| formula | space group | measured | functional | remark | ΔE_f [eV per atom] |
|---|---|---|---|---|---|
| magnesium metaniobate (MgNb2O6) | P2_1/c | MgNb2O6 (Pbcn): formation enthalpy = -2.966 eV/atom (powder, DSC heat of reaction of MgO with Nb2O5) | AM05 | doubtful: it includes the strain energy of another functional's geometry | -2.63 |
| W3MoO12 | P4 | - | r²SCAN+rVV10 | - | -2.26 |
| Ga2CuRh | I-4m2 | - | SCAN+rVV10 | - | -0.43 |
| ZnRb4Sb2 | R-3m | - | r2SCAN meta-GGA | - | -0.56 |
| Pd2YP2 | P4/mmm | - | r2SCAN meta-GGA | - | -0.96 |
| CaPS3 | R-3 | - | rVV10 | - | -1.16 |
| AlGaB2N4 | Cm | - | SCAN | doubtful: it includes the strain energy of another functional's geometry | -1.01 |
| In2Ag3Au | Pm | - | DFT (PBEsol) | - | -0.07 |
| PdY2N2 | I4/mmm | - | AM05 | doubtful: it includes the strain energy of another functional's geometry | -1.40 |
| Sn2Cd2AsP2Sb | C2 | - | revTPSS | doubtful: it includes the strain energy of another functional's geometry | -0.02 |
| In3AuTa4 | P4/mmm | - | vdW-DF2 | - | 0.34 |
| Ga4In2Sb5P | Cm | - | PET-OMAD-S (machine-learned potential) | - | -0.11 |